According to TASK, ordered Cd0.5Hg0.5S0.25Se0.75 (P3m1, #156) has an electron effective mass of 0.09 m_e.

According to optPBE-vdW, AgAu2Sn4 (R-3m, #166) (remark: doubtful) has a density of states within about 0.2 eV of the Fermi level of 0.424 states/eV per atom.

According to r2SCAN+D4, C2H6N10O2 (P-1, #2) (biaxial ε_∥ = +2%, (001) plane) (remark: doubtful) has an electron effective mass of 4.12 m_e.

According to PET-OMAD-S (machine-learned potential), Cu6TiWSe8 (F-43m, #216) has a longitudinal speed of sound in a polycrystal of 3.484 km/s, a transverse speed of sound in a polycrystal of 1.500 km/s and an elastic Debye temperature of 182.5 K.

According to r2SCAN+rVV10, PbS (Amm2, #38) has a median energy of the optical transitions of 3.396 eV.

According to AM05, Ta6FeSb2 (P-62m, #189) has a volume of 17.5 Å³/atom.

According to PET-OMat-S (machine-learned potential), VZnHgGa (I4/mmm, #139) has a transverse speed of sound in a polycrystal of 1.948 km/s and an elastic Debye temperature of 256.7 K.

According to GGA-PBEsol, rock-salt NaF (Fm-3m) (+1.6% biaxial strain in the (001) plane) has a static dielectric constant of 5.6. When unstrained NaF (Fm-3m) is measured, the static permittivity is 5.1 (table mostly at 300 K).

At the r²SCAN level, Sr4CuAuSb2 (P4/mmm) shows a density of 5.824 g/cm³, a mean distance to the nearest neighbour of 3.407 Å, a lattice constant a of 5.572 Å, a lattice constant c of 7.849 Å and a mean distance from the Sb site to its 8 nearest neighbours of 3.407 Å.

According to GGA-PBEsol, YRhH6 (R-3m, #166) has a theoretical band gap of 0.88 eV.

At the DFT-LDA level, K2HgGeSe4 (I-42m, #121) shows a formation energy of -0.72 eV/atom.

At the GGA-PBEsol level, Ca3ZnO4 (Amm2, #38) shows an electron effective mass of 0.41 m_e.

At the HSE level, Sn6SSeTe4 (Cm) (on the lattice of Zn6SSeTe4) shows a theoretical band gap of 0.00 eV.

At the SevenNet-l3i5 (machine-learned potential) level, Mn2Pd5Co (P3m1, #156) shows a formation energy of 0.03 eV/atom.

According to GAM, ZrFeRu4 (F-43m, #216) has a density of states within about 0.2 eV of the Fermi level of 1.194 states/eV per atom, a spin polarisation near the Fermi level of -5.28 % and a largest spin moment on one atom of 3.365 μB.

At the GGA-PBEsol level, KZnSbBr2Cl4 (C2, #5) shows a bulk modulus of 16 GPa.

At the DFT-LDA level, IrAlCoCu (P3m1, #156) shows a magnetic moment of 0.15 μB/atom.

According to HSE06@PBE, ordered GeSe0.5Te0.5 (P21/m, #11) (+3.38% [100]/[010] shear strain) (remark: doubtful: the k-points may have missed a band edge, or a crossing of bands) has a theoretical band gap of 0.46 eV.

According to r²SCAN, Fe3CoPtNi7 (Pmm2, #25) has a formation energy of -0.16 eV/atom.

At the HSE level, NaZn4As3 (R-3m, #166) ([11-20] axis strained by +1.6%, remaining dimensions unchanged) shows a mean distance to the nearest neighbour of 2.560 Å, a shortest distance from Zn to its first shell of neighbours of 2.455 Å and a longest distance from Zn to its first shell of neighbours of 2.651 Å.

At the HSE06+D3 level, dimorphite (As4S3) (at 1 GPa) shows a lattice constant a of 9.061 Å, a lattice constant b of 7.768 Å, a lattice constant c of 10.18 Å, a density of 3.669 g/cm³, a mean distance to the nearest neighbour of 2.213 Å and a shortest distance from S to its first shell of neighbours of 2.209 Å. In experiments on As4S3 (Pnma), a = 9.12, b = 7.99, c = 10.1 Å (diffraction, on the paper's own axes). In experiments on As4S3 (dimorphite (II), Pnma) at ambient pressure, the density is 3.6 g/cm³ (synthetic).

According to PET-OMat-S (machine-learned potential), B2 MnPd (Pm-3m, #221) (biaxial ε_∥ = -2.4%, (001) plane) (remark: not the ground state) has an energy relative to the unstrained cell of -1.298 meV/atom and a mean in-plane stress, positive in tension of 0.273 GPa.

At the GGA-PBEsol level, PtCu3 (Pm-3m) (-1.5% uniaxial strain along [110]) shows a volume of 12.4 Å³/atom.

According to GGA-PBEsol, Ti5WZn2 (I4/mmm) (remark: doubtful: the cell is unstable against strain in DFT) has an elastic constant C11 of 225.7 GPa, an elastic constant C12 of 76.68 GPa, an elastic constant C13 of 115.2 GPa, an elastic constant C33 of 153.4 GPa and an elastic constant C44 of 65.41 GPa.